Computed values

CsLiMoO4 (R3)
functional: r²SCAN+rVV10
computed band gap: 5.03 eV
experiment: CsLiMoO4 (F-43m): optical gap = 4.2 eV (single crystal, optical absorption edge)

Zr2TiBr6 (Cm)
functional: rev-vdW-DF2
heat of formation: -1.29 eV per atom